{"compound": "CoNi3Si8", "space_group": "Cmmm, no. 65", "method": "PBEsol", "N(E) within ~0.4 eV of EF [states/eV per atom]": 0.191}
{"compound": "MnFePtNi", "space_group": "R3m, no. 160", "system": "(11-20) surface plane, 5.3 Å thin film", "method": "PBEsol", "remark": "not the ground state", "E_surf [J m⁻²]": 2.29}
{"compound": "In2AsSb", "space_group": "P4mm, no. 99", "method": "PBE", "N(E) within ~0.4 eV of EF [states/eV per atom]": 0.427}
{"compound": "α-quartz SiO2", "space_group": "P3121, no. 152", "method": "BKS (force field)", "cell volume per atom [Å^3/atom]": 12.7, "measured": "volume = 12.55 Å³/atom (diffraction)"}
{"compound": "Al2SiO5", "space_group": "Cmcm", "system": "(001) surface, 9.1 Å film", "method": "PBEsol", "average distance from each atom to its closest neighbor [Å]": 1.727, "slab thickness d between the centres of the outermost atoms [Å]": 7.381, "minimum atomic pair distance r_min [Å]": 1.599}
{"compound": "hexagonal TiB2", "system": "neutral H_i, Ti-rich limit, 24-atom supercell", "method": "PBE", "energy of formation [eV]": 1.50}
{"compound": "hexagonal Ta2N", "space_group": "P-31m, no. 162", "system": "Sb_Ta, Sb doping level: 16.7%", "method": "PBEsol", "N(E) within ~0.4 eV of EF [states/eV per atom]": 0.368}
{"compound": "VTiSi2", "space_group": "Cmmm, no. 65", "system": "Hf_V, site fraction 1/8", "method": "MACE-MPA-0 (machine-learned potential)", "substitutional energy [eV]": -0.20}
{"compound": "In3GaTe2Se2", "space_group": "P3m1, no. 156", "system": "Hg_In (site 1 of 3), Hg doping level: 8.33%", "method": "PBE+D3(BJ)", "a-axis length [Å]": 4.116, "lattice constant c [Å]": 16.70, "mean dopant-site bond length (CN = 4) [Å]": 2.784, "ΔV_atom/V_atom [%]": -0.776}
{"compound": "alpha-GeSe", "space_group": "Pnma, no. 62", "system": "sheet, layer count 1", "method": "HSE06", "theoretical band-gap energy [eV]": 1.62, "measured": "GeSe (Pnma): band gap = 1.26 eV (nanostructure, 4 layers, diffuse reflectance)"}
{"compound": "FePd", "space_group": "R-3m, no. 166", "system": "(11-20) surface plane, 9.5 Å thin film", "method": "PBEsol", "N(E) within ~0.2 eV of EF [states/eV per atom]": 0.915, "spin polarization ratio near the Fermi energy [%]": -64.71, "maximum spin magnetic moment on a single atom [μB]": 3.052}
{"compound": "LaYO3", "space_group": "P3m1", "system": "neutral Y vacancy, 30-atom cell", "method": "PBE", "theoretical width of the largest electronic gap close to EF [eV]": 3.720, "theoretical occupied-unoccupied gap [eV]": 0.205}
{"compound": "MgHfB4", "space_group": "Pmmm, no. 47", "system": "Ag_Mg, site fraction 1/4", "method": "PET-OMat-S (machine-learned potential)", "substitutional energy [eV]": 2.32}
{"compound": "SrGaAl2As", "space_group": "P3m1, no. 156", "system": "(11-20) surface plane, 4.2 Å thin film", "method": "r²SCAN", "E_surf [J m⁻²]": 0.67}
{"compound": "NbSeSBr2", "space_group": "C2/m", "system": "sheet, 2 layers", "method": "HSE06@PBE", "theoretical band-gap energy [eV]": 1.91}
{"compound": "CoNiSi4", "system": "(11-20) film, about 9 Å thick ({110} on the underlying cubic axes)", "method": "PBEsol", "N(E) within ~0.2 eV of EF [states/eV per atom]": 0.392}
{"compound": "SnSiO4", "space_group": "P21, no. 4", "system": "neutral V_O (site 3 of 4), vs. pure elements, 24 atoms/cell", "method": "LAK", "remark": "doubtful: it includes the strain energy of another functional's geometry", "energy of formation [eV]": 3.90}
{"compound": "Pb2SSe", "space_group": "R-3m, no. 166", "system": "neutral V_S, vs. pure elements, 28 atoms/cell", "method": "optB88-vdW", "remark": "doubtful", "energy of formation [eV]": 2.46}
{"compound": "VAlO3", "space_group": "R-3", "system": "(0001) surface, 18.2 Å film", "method": "PBEsol", "net magnetization [μB per atom]": 0.40}
{"compound": "In2Al8P5As5", "space_group": "Cm", "method": "r²SCAN", "ΔHf [eV per atom]": -0.61}
{"compound": "TiNiSi2", "space_group": "Pmn21, no. 31", "system": "(100) surface plane, 7.6 Å thin film", "method": "PET-MAD-S 1.6 (machine-learned potential)", "E_surf [J m⁻²]": 1.62}
{"compound": "Ag3Al4", "space_group": "C2/m, no. 12", "method": "MACE-MPA-0 (machine-learned potential)", "G_Hill [GPa]": 26.46, "Young's modulus (Voigt–Reuss–Hill average) [GPa]": 71.72}
{"compound": "SrSnP", "space_group": "P4/nmm, no. 129", "system": "(100) surface plane, 8.6 Å thin film", "method": "r²SCAN", "average distance from each atom to its closest neighbor [Å]": 2.631, "slab thickness d between the centres of the outermost atoms [Å]": 6.468, "minimum atomic pair distance r_min [Å]": 2.387}
{"compound": "Na4SnS4", "space_group": "P-421c, no. 114", "system": "(001) surface plane, 10.4 Å thin film", "method": "PBE", "electron affinity χ [eV]": 3.43}